Computed values

Calculations on substitutional Ti on the P site (Ti_P) in trigonal BaMnP2S8 (#147) (1/6 substitution) with HSE06 yield a calculated gap between filled and empty levels of 0.000 eV, a net spin moment of the cell of 8 μB and a largest spin moment on one atom of 3.586 μB.

Calculations on substitutional Te on the Se site (Te_Se) in trigonal Zr3S4Se2 (#164) (1/14 substitution) with PBEsol0 yield a calculated widest gap near the Fermi level of 1.675 eV and a calculated gap between filled and empty levels of 1.675 eV.

With EAM (force field), we obtain for tetragonal AgAl6 (#139) (remark: without LO-TO splitting) a highest zone-center phonon frequency of 282 cm-1.

With optPBE-vdW, we obtain for V6IrNi (Pm-3) a density of states within about 0.4 eV of the Fermi level of 1.046 states/eV per atom.

Calculations on substitutional Cs on the Ba site (Cs_Ba) in rhombohedral Ba3W2O9 (#167) (1/6 substitution) with PBEsol+SOC yield a net spin moment of the cell of 0.999 μB, a largest spin moment on one atom of 0.528 μB and a largest orbital moment on one atom, in size of 0.011 μB.

With PBEsol, we obtain for tetragonal V4Fe5Al (101) (#123) (11.1 Å thick) (remark: doubtful) a surface energy of 3.2 J/m2.

Calculations on monoclinic CuAg3P4Se4 (#6) with r2SCAN-L (remark: doubtful: it includes the strain energy of another functional's geometry) yield an energy of mixing from CuPSe and AgPSe in the Pnma structure of 8.385 meV/atom.

Calculations on Nb substituting for Ge in alpha-GeSe (Pnma) (6.25% Nb) with PBEsol+DMFT yield a largest lasting moment of a d shell in the paramagnet of 2.551 μB and a largest instantaneous moment of a d shell of 2.829 μB.

Calculations on neutral Sn on the Se site (Sn_Se) in triclinic K2SnSeTe (#2) (calculated in a cell of 30 atoms) with rev-vdW-DF2 (remark: doubtful) yield a calculated widest gap near the Fermi level of 0.450 eV.

Calculations on a neutral native Hf interstitial (Hf_i) in orthorhombic Hf5Ga2Sb (#69) (32-site supercell, all Δμ = 0 relative to the elemental phases) with N12 (remark: doubtful: it includes the strain energy of another functional's geometry) yield a formation energy of 3.3 eV.

With vdW-DF3-opt1, we obtain for the (11-20) surface of CaLaPd4Ge2 (P-6m2) (10.9 Å film) (remark: doubtful: it includes the strain energy of another functional's geometry) a surface energy of 1.2 J/m2.

With r2SCAN, we obtain for wolframite-type MgMoO4 (110) (10.9 Å thick) a calculated band gap of 3.1 eV. Measurements on MgMoO4 (C2/m) find an optical gap of 4.97 eV (the energy at which the edge's Urbach tails converge, from 100 to 500 K, by optical absorption, on a single crystal).